Compound; Symmetry; Case; Theory; Result; lab value
MnNd2O4; I4/mmm; -; PBEsol+SOC; theoretical energy gap 0.00 eV; -
Sn3Ti2S6Se4; P3m1; -; vdW-DF2; formation energy per atom -0.70 eV atom⁻¹; -
Cr2OTeBr2; Pmmn; external pressure of 1 GPa; r2SCAN; magnetization M 1.06 Bohr magnetons per atom; -
AgInSe2; P42/m; +1% uniaxial strain along [100], other dimensions held; DD-r2SCANH; theoretical Eg (direct) 4.348 eV; unstrained AgInSe2 (I-42d): band gap = 1.2 eV (powder, optical band gap)